Calculated properties

## monoclinic palladium aluminum telluride (PdAlTe₄) (C2/m, monoclinic), -0.8% biaxial strain in the (001) plane
PBEsol results
lowest optical phonon at the zone centre (negative if imaginary): 61.21 cm⁻¹

## InVO4 (I41/a)
PET-MAD-S 1.6 (machine-learned potential) results
remark: without LO-TO splitting
highest zone-center phonon frequency: 822 cm-1
measured: InVO4 (Cmcm): highest zone-centre phonon 918 cm⁻¹ (Raman)

## orthorhombic SrHN (Cmcm, orthorhombic)
EV93 results
mean electron effective mass: 0.38 m_e

## orthorhombic AlNbO₄ (aluminum niobate) (Cmmm, orthorhombic)
r2SCAN results
hole mass (harmonic mean over directions): 1.645 m_e

## trigonal sodium calcium indium fluoride (NaCaInF₆) (P3, trigonal)
r2SCAN results
remark: without LO-TO splitting
highest zone-center phonon frequency: 441 cm-1

## Zr2Cu2GeSiSb2 (P-4m2)
PBEsol results
volume: 17.9 Å³/atom

## tetragonal Al₃N₂P (I4̄m2, tetragonal)
r2SCAN results
formation energy: -1.06 eV/atom

## silicon-III, +1% biaxial strain in the (111) plane
PBEsol results
energy relative to the unstrained cell: 2.048 meV/atom
mean in-plane stress, positive in tension: 1.816 GPa